When B20 chromium monosilicide is calculated with DFT (PBE), the density of states within about 0.4 eV of the Fermi level is 0.970 states/eV per atom.
When Ba2Sn (space group Pnma) is calculated with MACE-MPA-0 (machine-learned potential), the formation energy is -0.61 eV/atom.
We ran PET-OMat-S (machine-learned potential) on CoPtGeSi (space group Pm, monoclinic) and found that its formation energy is -0.44 eV/atom.
When the (100) surface plane of CaMnBi$_2$ (space group P4/nmm, tetragonal) (4.5 Å film) is calculated with DFT (PBEsol) (remark: not the ground state), the magnetic moment is 0.99 μB/atom.
We ran vdW-DF on TiMoWNiGe$_8$ (space group Pm, monoclinic) and found that its formation energy is 0.08 eV/atom.
We ran DFT-LDA on a neutral O interstitial in KBa3Ru2O9 (space group P63/mmc) (30-atom cell, from the pure elements) (remark: doubtful: it includes the strain energy of another functional's geometry) and found that its formation energy is -0.56 eV.
When InAlS$_3$ (space group R32, rhombohedral) is calculated with PET-MAD-S 1.6+D3(BJ) (machine-learned potential), the elastic constant C44 is 37.30 GPa, the highest zone-centre vibration of the computed cell is 384.0 cm⁻¹, the Poisson's ratio (Hill average) is 0.313, the longitudinal speed of sound in a polycrystal is 6.061 km/s, the transverse speed of sound in a polycrystal is 3.163 km/s and the elastic Debye temperature is 392.0 K.
We ran DFT (PBE) on the (11-20) surface of GeC (space group R-3m) (6.5 Å film) and found that its work function is 4.63 eV.
When a slab model of the (001) surface of strontium dihydride (about 14 Å thick, with F for the outermost H) is calculated with DFT (PBEsol), the ionization potential is 4.11 eV.
We ran AM05 on the (100) surface of PtCu5 (space group C2/m) (15.7 Å film) and found that its work function is 4.36 eV.
When Pt$_8$In$_2$As (space group P4/mmm, tetragonal) is calculated with r2SCAN meta-GGA, the lattice constant a is 4.009 Å and the lattice constant c is 11.21 Å. Experimentally, Pt8In2As (P4/mmm) has a = 3.987, c = 11.113 Å (powder diffraction).
When a 2D sheet of Zr$_2$N$_2$ClBr is calculated with DFT (PBE) (remark: doubtful), the electron affinity is 4.88 eV.
We ran r2SCAN+D3(BJ) on GaTeCl (space group Pnnm, orthorhombic) and found that its hole mass (harmonic mean over directions) is 0.372 m_e.
We ran r2SCAN meta-GGA on neutral antisite S on the Se sublattice (site 1 of 2) in Pt$_2$SSe$_2$Te (space group P3m1, trigonal) (24-atom cell, from the pure elements) (remark: doubtful: it includes the strain energy of another functional's geometry) and found that its formation energy is 0.05 eV.
When the (100) surface plane of BaNi$_2$AsP (space group I4mm, tetragonal) (7.9 Å film) is calculated with DFT (PBEsol), the density of states within about 0.2 eV of the Fermi level is 0.837 states/eV per atom.
When Ti$_3$InO$_6$ (space group R3, rhombohedral) is calculated with DFT (PBE), the density is 5.191 g/cm³, the mean distance to the nearest neighbour is 2.021 Å, the lattice constant a is 5.249 Å, the lattice constant c is 14.26 Å, the mean distance from In to its 6 nearest neighbours is 2.232 Å and the mean distance from Ti to its 6 nearest neighbours is 2.072 Å.
When the (001) surface plane of OsSbSe (space group P2$_1$/c, monoclinic) (8.8 Å film) is calculated with DFT (PBE) (remark: doubtful: it includes the strain energy of another functional's geometry), the surface energy is 1.16 J/m2.
When Ag$_3$In$_4$Sb (space group Pm, monoclinic) is calculated with r2SCAN+rVV10, the density of states within about 0.4 eV of the Fermi level is 0.332 states/eV per atom.
When the (10-10) surface plane of MnFeTe$_2$ (space group P-3m1, trigonal) (10.8 Å film) is calculated with DFT (PBE), the magnetic moment is 1.29 μB/atom.
When calcite-type InBO3 (space group R-3c) is calculated with DFT (PBE), the formation energy is -2.05 eV/atom.
When a neutral Ga-site vacancy (site 1 of 2) in In$_3$Ga$_2$AlP$_6$ (space group P3m1, trigonal) (36-atom cell) is calculated with PBE+D4 (remark: doubtful: the moment doesn't fit the electron count, so bands are partly filled on this k-mesh), the calculated widest gap near the Fermi level is 0.431 eV and the calculated gap between filled and empty levels is 0.000 eV.
We ran DFT (PBEsol) on the (110) surface plane of PtNi$_3$ (space group P4/mmm, tetragonal) (5.6 Å film) and found that its density of states within about 0.2 eV of the Fermi level is 1.665 states/eV per atom, its spin polarisation near the Fermi level is -62.61 % and its largest spin moment on one atom is 0.829 μB.
We ran r2SCAN meta-GGA on the (110) surface plane of antifluorite disodium selenide (14.5 Å film) and found that its surface energy is 0.40 J/m2.
When Cs2NbSbW2O12 (space group C2/m, #12) is calculated with r2SCAN meta-GGA, the hole mass (harmonic mean over directions) is 1.759 m_e.
When the (100) surface of AuCu (space group Pmmn) (8.4 Å film) is calculated with DFT (PBEsol), the work function is 4.83 eV.
We ran DFT (PBE) on FeGeNi$_4$O$_8$ (space group F-43m, cubic) (remark: not the ground state) and found that its calculated band gap is 0.00 eV.
We ran r2SCAN meta-GGA on the (10-10) surface of Au5CuSn6 (space group P-3m1) (3.7 Å film) and found that its density of states within about 0.2 eV of the Fermi level is 0.566 states/eV per atom.
When Ge-site Ga in zinc metagermanate ilmenite (12.5% Ga) is calculated with DFT (PBE), the calculated widest gap near the Fermi level is 2.067 eV and the calculated gap between filled and empty levels is 0.000 eV.
We ran rev-vdW-DF2 on a 2D sheet of 1T-vanadium(IV) sulfide (1 layer) and found that its formation energy is -0.97 eV/atom.
We ran HSE06+D3(BJ) on the (001) surface plane of rutile magnesium difluoride (space group P4$_2$/mnm, tetragonal) (7.6 Å film) and found that its calculated band gap is 7.95 eV. In the lab, bulk MgF2 (P42/mnm) shows a band gap of 12.0 eV.
We ran rev-vdW-DF2 on Sb-site Cd in Au$_5$Sb (space group R32, rhombohedral) (1 in 4) (remark: doubtful: it includes the strain energy of another functional's geometry) and found that its substitution energy is -1.18 eV.
When the (10-10) surface plane of Laves phase Mg$_2$Cu$_3$Si (8.6 Å film) is calculated with r2SCAN meta-GGA, the density of states within about 0.2 eV of the Fermi level is 0.300 states/eV per atom.